Computed values

When substitutional P on the As site (site 2 of 5) in In3Al2As5 (Cm) (1/15 substitution) is calculated with r2SCAN meta-GGA, the substitutional energy is -0.03 eV. We ran PBE+D3(BJ) on 3R-TaS2 (R3m) and found that its E_f is -1.17 eV/atom. Experimentally, TaS2 (phase not stated) has a formation enthalpy of -354 kJ/mol (298.15 K). When TaWMo2 (Fm-3m) is calculated with DFT (PBEsol), the DOS within ~0.2 eV of E_F is 0.454 states/eV per atom and the average v_F is 7.352 10⁵ m/s. When a neutral Co-on-Al antisite (14-fold site) in RuCo3Al4 (P4/mmm) (supercell size: 32 atoms, reference: pure elements) is calculated with DFT (PBEsol), the E_form is 1.98 eV. When the (1 0 0) surface plane of costibite cobalt sulfoantimonide (slab thickness = 5.4 Å) is calculated with DFT (PBE) (remark: doubtful: it includes the strain energy of another functional's geometry), the specific surface energy is 1.10 J/m2. When hafnium zirconate (HfZrO4) (Pban) is calculated with DFT (PBE) (remark: doubtful), the average distance from Zr to its 4 nearest neighbors is 2.087 Å. We ran DFT (PBEsol) on Rb2KNaS6 (Cm) and found that its ε(0) is 9.7. We ran vdW-DF-cx on TaNbN2 (P-6) and found that its DOS within ~0.4 eV of E_F is 0.131 states/eV per atom. When substitutional As on the Se site (site 7 of 7) in Mo4SSe7 (P3m1) (1/21 substitution) is calculated with DFT-LDA, the computed E_LUMO − E_HOMO is 0.000 eV. We ran HSE06 hybrid DFT on the (1 1 0) surface plane of YScN2 (P4/mmm) (slab thickness = 9.5 Å) and found that its computed minimum vertical band gap is 1.138 eV. When CsAgO (I4/mmm) is calculated with HSE06@PBE, the computed band gap is 2.95 eV. When the (0 1 0) surface plane of AlGaAs2 (Cm) (slab thickness = 17.9 Å) is calculated with r2SCAN meta-GGA (remark: doubtful: it includes the strain energy of another functional's geometry), the specific surface energy is 0.71 J/m2. When SrCa3Hg2Sn2 (P-4m2) is calculated with DFT (PBE), the volume is 29.7 Å3/atom. When a freestanding sheet of PdTiMoSe6 (Cm) (2-layer slab) is calculated with r²SCAN+rVV10 (remark: doubtful), the work function Φ is 5.42 eV. We ran DFT (PBEsol) on the (1 1 1) surface plane of vacancy-ordered double perovskite cesium hexachlorotellurate(IV) (slab thickness = 6.0 Å) and found that its computed band gap is 2.73 eV. In the lab, bulk Cs2TeCl6 (Fm-3m) shows an optical gap of 3.15 eV (powder, 300 K, UV-vis absorption). We ran DFT (PBEsol) on In3GaP4 (P-43m) and found that its excess enthalpy over a mechanical mixture of F-43m GaP and F-43m InP is 16.01 meV per atom. When the (0 1 0) surface plane of TaVO5 (P21/m) (slab thickness = 3.7 Å) is calculated with DFT-LDA (remark: doubtful: it includes the strain energy of another functional's geometry), the specific surface energy is 0.69 J/m2. When the (11-20) surface plane of zinc tin nitride (ZnSnN2) (R3m) (slab thickness = 5.1 Å) is calculated with DFT (PBE), the ionization potential (IP) is 5.25 eV. We ran vdW-DF-cx on the (0 0 1) surface plane of rutile hafnium(IV) oxide (P42/mnm) (slab thickness = 19.4 Å) (remark: doubtful: it includes the strain energy of another functional's geometry) and found that its specific surface energy is 2.12 J/m2. We ran r²SCAN+D3(BJ) on the (1 1 0) surface plane of antifluorite dimagnesium silicide (slab thickness = 4.5 Å) and found that its conduction band minimum below the vacuum level is 3.03 eV. When a neutral Cu-on-Sn antisite (next to 2 Au and 4 Cu) in AuCu2Sn3 (P-1) (supercell size: 24 atoms) is calculated with DFT (PBEsol), the DOS within ~0.4 eV of E_F is 0.345 states/eV per atom. When a neutral interstitial H atom in CsHgF3 (P4/mmm) (biaxial ε_∥ = +2% on (001), 30 atoms/cell) is calculated with r2SCAN meta-GGA, the total spin magnetic moment of the cell is 1 Bohr magnetons and the maximum site-projected spin moment is 0.711 Bohr magnetons. We ran DFT (PBEsol) on V substituting for Nb in NbSi3C4 (P3m1) (1 in 4) and found that its cell length a is 3.130 Å, its c is 10.50 Å, its ⟨d_NN⟩ (dopant site, 4-fold coordination) is 1.971 Å and its change in cell volume per atom is -1.369 %. We ran GFN1-xTB (tight binding) on GeSi7 (C2/m) and found that its computed largest eigenvalue gap in the neighborhood of the Fermi level is 0.437 eV and its computed E_LUMO − E_HOMO is 0.437 eV. We ran DFT (PBE) on substitutional C on the N site (site 1 of 2) in beta-trisilicon tetranitride (1/16 substitution) and found that its total spin magnetic moment of the cell is 1 Bohr magnetons and its maximum site-projected spin moment is 0.773 Bohr magnetons. When Sr2NbPbO6 (P4/mmm) is calculated with revPBE, the DOS within ~0.4 eV of E_F is 0.099 states/eV per atom. We ran BLYP on the (1 1 1) surface plane of NaTl-type LiCd (Fd-3m) (slab thickness = 3.8 Å) and found that its work function Φ is 3.27 eV. We ran DFT-LDA on a freestanding sheet of MnBi2Te4 (R-3m) (2-layer slab) and found that its conduction band minimum below the vacuum level is 4.25 eV. When a sheet of SnGeS2Se2 (Pm) (2 layers) is calculated with SCAN (remark: doubtful), the ionization potential (IP) is 6.48 eV. When a freestanding sheet of PbSnCl4 is calculated with DFT (PBE), the cell length a is 4.337 Å, the b is 7.509 Å, the nearest-neighbor distance averaged over all atoms is 2.901 Å, the distance between the outermost atomic planes is 3.004 Å and the average distance from Pb to its 6 nearest neighbors is 2.936 Å. When the (11-20) surface plane of GaAlP2 (P3m1) (slab thickness = 9.7 Å) is calculated with DFT (PBE), the nearest-neighbor distance averaged over all atoms is 2.351 Å, the film thickness (nucleus to nucleus) is 8.108 Å and the shortest interatomic distance is 2.307 Å. When CaMg2AsN (C2/m) is calculated with HSE06+D4, the computed band gap is 1.24 eV.